DFT results

Ti₂Fe₂O₇ (space group #8); HSE06 hybrid DFT; calculated direct gap E_g^dir: 3.48 eV; D_calc: 3.56 g/cm^3; energy above the lowest-energy combination of other phases: 110 meV atom⁻¹
K4ZnTe3 (space group P21/m), no spin; r2SCAN meta-GGA; enthalpy of formation: -1.10 eV per atom
Mn₂O₃ (dimanganese trioxide) (space group #15); r2SCAN+U; maximum on-site magnetic moment: 3.29 μB; saturation magnetic polarisation J_s: 0.00 T; magnetic energy difference ΔE = E_other − E_FM (lowest-energy other order): -24 meV per magnetic atom [experimental value: Mn2O3 (Pbca): ordered moment 3.3 μB (for Mn, 2 K, neutron powder diffraction)]
Cr₄Nb₂C₃ (space group #123), no spin; r2SCAN meta-GGA; calculated band gap E_g: 0.00 eV
TiMn₂O₆ (space group #7); r2SCAN meta-GGA; modulus of elasticity in shear: 127 GPa; Young's modulus (Y): 323 GPa
Zn3NiS5 (space group Pmn21); r2SCAN+rVV10; maximum on-site magnetic moment: 1.40 μB; saturation magnetic polarisation J_s: 0.00 T; magnetic energy difference ΔE = E_other − E_FM (lowest-energy other order): -99.2 meV per magnetic atom
D019 PtCo₃; r2SCAN meta-GGA; total magnetic moment per atom: 1.51 Bohr magnetons per atom
HfGe₄Bi₅ (space group #10); r2SCAN+rVV10; total magnetic moment per atom: 0.00 Bohr magnetons per atom
CsLiFeCrV2O9 (space group P21/m); r2SCAN meta-GGA; total magnetic moment per atom: 0.00 Bohr magnetons per atom
SnMgBi₂O₈ (space group #44); r2SCAN+rVV10; V/N: 12.5 Å³ per atom
Bi₂PoTe₂ (space group #166); r2SCAN+D4; calculated direct gap E_g^dir: 0.44 eV
TaAuO₄ (space group #74); r2SCAN meta-GGA; V/N: 14.8 Å³ per atom
TcSc₂O₅ (space group #15); r2SCAN meta-GGA; modulus of elasticity in shear: 89 GPa; Young's modulus (Y): 231 GPa
NbTiTh₂Sb₂ (space group #71); r2SCAN meta-GGA; enthalpy of formation: -0.64 eV per atom
BiPtTiO6 (space group Pna21); r2SCAN+rVV10; enthalpy of formation: -1.71 eV per atom
IrRu₂O₅ (space group #15); r2SCAN meta-GGA; D_calc: 9.16 g/cm^3; energy above the lowest-energy combination of other phases: 163 meV atom⁻¹; cohesive energy (E_coh): 5.16 eV per atom; total DOS at the Fermi energy: 0.48 per eV per atom
VGaFe₃O₈ (space group #8); r2SCAN+U; enthalpy of formation: -1.94 eV per atom
AlFeSi (space group #99); r2SCAN meta-GGA; maximum on-site magnetic moment: 0.83 μB; saturation magnetic polarisation J_s: 0.00 T; magnitude of the spin polarization at the Fermi level: 0.00 %; magnetic energy difference ΔE = E_other − E_FM (lowest-energy other order): -7 meV per magnetic atom
SrBC₂ (space group #12); diffusion Monte Carlo on cohesion (with LDA's fixed nodes, against r2SCAN+rVV10); cohesive energy correction ΔE_coh from diffusion quantum Monte Carlo: -0.19 eV per atom
chalcopyrite lithium indium disulfide; HSE06 hybrid DFT; calculated band gap E_g: 3.31 eV [experimental value: LiInS2 (Pna21): band gap 3.59 eV (298 K)]
CrMo2BO6 (space group Pnma); r2SCAN+U; D_calc: 5.62 g/cm^3; energy above the lowest-energy combination of other phases: 83 meV atom⁻¹
AlRhZrO5 (space group P21/c); r2SCAN meta-GGA; enthalpy of formation: -2.67 eV per atom
MoVNaKO₆ (space group #129); r2SCAN meta-GGA; D_calc: 4.44 g/cm^3; energy above the lowest-energy combination of other phases: 67 meV atom⁻¹; cohesive energy (E_coh): 5.24 eV per atom
CaThNb2O8 (space group C2); G0W0@r2SCAN; calculated difference between the direct and fundamental G0W0 band gaps without excitonic effects: 0.16 eV